DFT results

Ru3As7P5 (space group P1), +3% uniaxial strain along [010] by PET-MAD-S 1.6 (machine-learned potential) => volume 18.0 A^3/atom
CaNi (space group P6$_{3}$/mmc) by DFT (r2SCAN) => volume 21.7 A^3/atom
Ge$_{2}$Si$_{3}$ (space group R$\bar{3}$m) by GFN1-xTB (tight binding) => volume 22.9 A^3/atom
C$_{2}$GeSi (space group P$\bar{6}$m2) by DFT (LDA) => volume 14.4 A^3/atom
AlB2-type magnesium diboride, +1.5% uniaxial deformation along [11$\bar{2}$0] by DFT (r2SCAN) => volume 9.7 A^3/atom [experimental value: unstrained MgB2 (P6/mmm): volume 9.68 Å³/atom (diffraction)]
magnesium aluminium oxide (space group Cmcm) by r2SCAN+D3(BJ)-ATM => volume 8.5 A^3/atom [experimental value: MgAl2O4 (Fd-3m): volume 9.42 Å³/atom (diffraction)]
AlAuS$_{2}$ (space group R$\bar{3}$m) by DFT (LDA) => volume 18.6 A^3/atom
AgHg$_{2}$InS$_{4}$ (space group I$\bar{4}$2m) by PET-MAD-S 1.6 (machine-learned potential) => volume 25.3 A^3/atom